{"compound": "skutterudite rhodium triarsenide", "method": "DFT-r2SCAN", "average volume per atom [Å³/atom]": 19.2, "expt.": "volume 18.86 Å³/atom (diffraction)"}
{"compound": "Fe3Lu4O12", "space_group": "C2", "method": "r2SCAN+U", "average volume per atom [Å³/atom]": 11.5}
{"compound": "Cl8MoOs", "space_group": "P2", "method": "r2SCAN+U", "average volume per atom [Å³/atom]": 26.1}
{"compound": "chalcopyrite ZnSiP2", "space_group": "I-42d", "method": "DFT-r2SCAN", "average volume per atom [Å³/atom]": 18.9}
{"compound": "Na2SrRu12O24", "space_group": "I4/m", "method": "DFT-r2SCAN", "average volume per atom [Å³/atom]": 10.6}
{"compound": "O6Os2Ra", "space_group": "P-31m", "method": "DFT-r2SCAN", "average volume per atom [Å³/atom]": 15.8}
{"compound": "CaCu5-type Co5La", "space_group": "P6/mmm", "method": "DFT-r2SCAN", "average volume per atom [Å³/atom]": 14.8, "expt.": "volume 14.96 Å³/atom (diffraction)"}
{"compound": "BeCLi2", "space_group": "P63/mmc", "method": "DFT-r2SCAN", "average volume per atom [Å³/atom]": 8.3}
{"compound": "Eu4Ti3O10", "space_group": "I4/mmm", "method": "DFT-PBE", "average volume per atom [Å³/atom]": 12.7}
{"compound": "lithium manganese arsenate", "space_group": "Cmcm", "method": "r2SCAN+U", "average volume per atom [Å³/atom]": 11.3}
{"compound": "Zr2Co17", "space_group": "R-3m", "method": "DFT-PBE", "average volume per atom [Å³/atom]": 12.1}
{"compound": "Bi5Ca2", "space_group": "P4/mbm", "method": "DFT-r2SCAN", "average volume per atom [Å³/atom]": 32.0}
{"compound": "CSb2Zr4", "space_group": "I4/mmm", "method": "DFT-r2SCAN", "average volume per atom [Å³/atom]": 21.1}
{"compound": "triuranium octaoxide", "space_group": "C2/m", "method": "r2SCAN+U", "average volume per atom [Å³/atom]": 13.9, "expt.": "U3O8 (C222): volume 15.08 Å³/atom (diffraction)"}
{"compound": "dimanganese phosphide", "space_group": "P4/nmm", "method": "DFT-r2SCAN", "average volume per atom [Å³/atom]": 12.7, "expt.": "Mn2P (P-62m): volume 12.26 Å³/atom (diffraction)"}
{"compound": "FeInO4Zn", "space_group": "P2/m", "method": "r2SCAN+U+rVV10", "average volume per atom [Å³/atom]": 11.8}
{"compound": "AuLiS", "space_group": "Fddd", "method": "HSE06+D3", "average volume per atom [Å³/atom]": 17.7, "expt.": "volume 18.69 Å³/atom (153 K, diffraction)"}
{"compound": "RuP3", "space_group": "P-1", "method": "DFT-r2SCAN", "average volume per atom [Å³/atom]": 15.3}
{"compound": "Mn3NiN", "space_group": "P4/nmm", "method": "r2SCAN+rVV10", "average volume per atom [Å³/atom]": 11.5, "expt.": "Mn3NiN (Pm-3m): volume 11.74 Å³/atom (diffraction)"}
{"compound": "lithium hexahydroxoplatinate(IV)", "space_group": "R3", "method": "r2SCAN+rVV10", "average volume per atom [Å³/atom]": 7.4}
{"compound": "CdCl2HgO", "space_group": "P3m1", "method": "rev-vdW-DF2", "average volume per atom [Å³/atom]": 23.1}
{"compound": "ordered Na0.75Li1.25FeO3", "space_group": "P1", "method": "r2SCAN+U", "average volume per atom [Å³/atom]": 9.5}
{"compound": "Ni2Te", "space_group": "R-3m", "method": "DFT-r2SCAN", "average volume per atom [Å³/atom]": 18.2}
{"compound": "NbO6V3", "space_group": "R-3", "method": "r2SCAN+U", "average volume per atom [Å³/atom]": 10.8}